## Pu2Pt2Sn (space group P4/mbm)
DFT (PBEsol) results
magnetic moment: 2.0 μB per atom

## Cd1 Pb1 Se3 Sn1 (space group #156)
DFT (LDA) results
remark: doubtful: the gap is so narrow that the bands may be crossed or inverted
calculated energy band gap: 0.1 eV

## PbNiC2O6 (space group R-3m), at 7.5 GPa
DFT (PBEsol) results
V/N: 11 A^3/atom

## Se1 Si1 (space group #225)
BEEF-vdW results
formation enthalpy: 0.2 eV atom⁻¹

## Be2 Mg5 S4 Se3 (space group #160)
mBJ results
directional harmonic mean hole mass ⟨1/mh*⟩⁻¹: 0.815 m_e

## H8 Hf1 Sr2 (space group #12)
DFT (r2SCAN) results
DOS within ~0.4 eV of EF: 0.090 states/eV per atom

## rutile VO2 (space group #136), +0.75% uniaxial deformation along [110]
DFT (r2SCAN) results
DOS within ~0.2 eV of EF: 0.460 states/eV per atom
electron spin polarization in an energy window around EF: 100 %
largest local magnetic moment (spin contribution): 1.132 μ_B
E_strain: 0.735 meV/atom
σ_uniaxial (tensile > 0): 3.492 GPa

## Mo1 O6 V2 (space group #162), same cell size and shape as Ta2MoO6
DFT (r2SCAN) results
electron spin polarization in an energy window around EF: 100 %

## Ru3Ga (space group Fm-3m)
PBEsol+DMFT results
calculated energy band gap: 0.0 eV

## Ag3 Sr1 (space group #194)
RPA@r2SCAN results
formation enthalpy: -0.2 eV atom⁻¹

## Ag3 As2 Rb3 (space group #166), same cell size and shape as K3Ag3As2
PBE0@PBE results
calculated energy band gap: 2.5 eV

## Al1 Ga4 In1 P6 (space group #25)
DFT (r2SCAN) results
directional harmonic mean hole mass ⟨1/mh*⟩⁻¹: 0.264 m_e

## Pt1 Sn1 Zn2 (space group #36)
MACE-MPA-0 (machine-learned potential) results
remark: without LO-TO splitting
maximum zone-center phonon frequency (no LO-TO splitting): 176 cm⁻¹

## CsCl-type VRu, at p = 8 GPa
HISS results
DOS within ~0.2 eV of EF: 1.090 states/eV per atom
⟨vF⟩: 4.419 10⁵ m/s

## Cr8 N1 (space group #136)
HISS results
calculated energy band gap: 0.0 eV

## Cu1 La1 Li1 Pd1 (space group #160)
HISS+SOC results
DOS within ~0.2 eV of EF: 0.381 states/eV per atom
⟨vF⟩: 5.563 10⁵ m/s

## monoclinic benzene (C6H6) (space group P21/c), at 3 GPa
r2SCAN+rVV10 results
electron band mass: 1.10 m_e

## Ag1 Se8 Y5 (space group #82), applied [001]–[100] shear of +3.38%
hybrid DFT (HSE06) results
calculated direct band gap: 2.574 eV
50th-percentile optical transition energy: 5.247 eV

## Am1 Cl1 O1 (space group #129), +2.25% uniaxial deformation along [110], cell otherwise fixed
DFT (PBEsol) results
largest local magnetic moment (spin contribution): 5.354 μ_B
E_strain: 3.418 meV/atom
σ_uniaxial (tensile > 0): 3.054 GPa

## Cs1 Ge1 S5 Ta1 (space group #2), (001)-plane biaxial strain: +3.6%
DFT (r2SCAN) results
remark: doubtful
electron band mass: 0.59 m_e

## Pt1 Se2 Te4 Ti2 (space group #187)
vdW-DF results
DOS within ~0.2 eV of EF: 0.688 states/eV per atom

## dolomite CaMgC2O6 (space group #148), +1.6% uniaxial deformation along [11-20], cell otherwise fixed
DFT (PBEsol) results
E_strain: 1.657 meV/atom
σ_uniaxial (tensile > 0): 3.085 GPa

## Al2 Mg6 Sr1 (space group #123), (001)-plane biaxial strain: -0.75%
DFT (PBEsol) results
E_strain: 0.522 meV/atom
avg. in-plane stress (+ = tension): -0.418 GPa

## P2 Ti2 W1 (space group #127)
hybrid DFT (HSE06) results
calculated energy band gap: 0.0 eV

## cubic perovskite BaMoO3 (space group Pm-3m)
DFT (r2SCAN) results
formation enthalpy: -2.7 eV atom⁻¹
measured: formation enthalpy = -1227 kJ/mol (give or take 0.031, at 298 K, by bomb calorimetry and emf)

## As3 Nb4 P1 Rh4 (space group #6)
DFT (PBEsol) results
V/N: 15 A^3/atom

## Ag5 As1 Sc1 (space group #123)
r2SCAN+rVV10 results
formation enthalpy: 0.0 eV atom⁻¹

## Al5 Ir2 Ta1 (space group #139)
DFT (PBEsol) results
elastic stiffness constant C33: 258.4 GPa
elastic stiffness constant C44: 105.1 GPa
Poisson's ratio (Voigt–Reuss–Hill average): 0.246
vL (polycrystal): 5.612 km/s
speed of sound (shear waves, polycrystal): 3.258 km/s
θD^el: 438.8 K

## Cu2 Ge1 Mn1 Se4 (space group #121)
hybrid DFT (HSE06) results
calculated energy band gap: 1.0 eV
measured: Cu2 Ge1 Mn1 Se4 (Pmn21): band gap = 1.48 eV

## TaPt4S6Se4 (space group P3m1)
rSCAN results
remark: doubtful: it includes the strain energy of another functional's geometry
formation enthalpy: -0.5 eV atom⁻¹

## Al1 Hf1 Mg1 O6 Sc1 (space group #146)
hybrid DFT (HSE06) results
formation enthalpy: -3.4 eV atom⁻¹

## B2 Ga2 P3 Sb1 (space group #160)
DFT (r2SCAN) results
formation enthalpy: -0.2 eV atom⁻¹